1. NiAs (nickel monoarsenide), (11-20) film, ≈7 Å thick, Ni → Cr substitution at the outermost Ni sites: PW91 computed E_gap 0.00 eV
2. Ni (Fm-3m), Cu substituting for Ni, 1 in 27: PBE unit cell dimension a 3.522 angstrom, doped-site bond distance d_avg, averaged over the 12 nearest neighbours 2.500 angstrom, per-atom volume change ΔV/V_0 0.276 %
3. monoclinic caustic soda (P21/m), (010) slab, 15.2 Å thick layer: PBE+D3 electron affinity (EA) 0.98 eV
4. Ni2RhIrMo12 (Fm-3): r2SCAN DOS within ~0.4 eV of E_F 1.097 states/eV per atom
5. 3R-niobium(IV) selenide, sheet, 4 monolayers: PBE+D3(BJ) WF 5.55 eV; vs measured: NbSe2 (P63/mmc): work function = 5.9 eV
6. half-Heusler PtTiGe, Co-for-Pt substitution (Co_Pt), 1-in-8 replacement: PBEsol (remark: doubtful: it includes the strain energy of another functional's geometry) substitution energy E_sub 1.06 eV
7. Ga5InTe6 (Cm), sheet, 2 monolayers: HSE06 IP 5.27 eV
8. PtSTe (P3m1), Bi-for-Te substitution (Bi_Te), 1-in-9 replacement: SCAN DOS within ~0.4 eV of E_F 0.206 states/eV per atom
9. HgCdS2 (P3m1), Cl-for-S substitution (Cl_S) (next to 1 Cd and 3 Hg), 1-in-18 replacement: PW91 computed largest energy gap near the Fermi level 0.330 eV, computed energy gap between occupied and unoccupied states 0.000 eV
10. InGaAlP3 (P3m1), Zn substituting for Ga (site 1 of 2), 1 in 6: PBE+D3(BJ) (remark: doubtful: it includes the strain energy of another functional's geometry) substitution energy E_sub 0.98 eV
11. TiSiO4 (titanium orthosilicate) (Pmn21), As-for-O substitution (As_O) (next to 1 Si and 2 Ti), 6.25% As doping: PBE unit cell dimension a 2.825 angstrom, length of lattice vector b 9.465 angstrom, c-axis length 4.475 angstrom, doped-site bond distance d_avg, averaged over the 3 nearest neighbours 2.265 angstrom, per-atom volume change ΔV/V_0 5.988 %
12. ZnMg3O4 (C2/m), Ga-for-Zn substitution (Ga_Zn), 1-in-4 replacement: PBE substitution energy E_sub 1.48 eV